How well do first-principles methods describe CsMnCl3 (R-3m)?

Néel temperature
- calculated, r²SCAN+U+rVV10: 57 K
- lab: 67 K
- lab: 69 K (I, EPR and antiferromagnetic resonance)

Formation energy
- calculated, r²SCAN+rVV10: -2.03 eV/atom
- calculated, r²SCAN+U+rVV10: -1.982 eV/atom
- calculated, r²SCAN+U: -1.964 eV/atom
- calculated, DFT-r2SCAN: -1.962 eV/atom
- calculated, DFT-PBE: -1.539 eV/atom
- lab: -228.8 kcal/mol, or -1.984 eV/atom (formation enthalpy, CsMnCl3-I, rhombohedral, 298 K, solution calorimetry)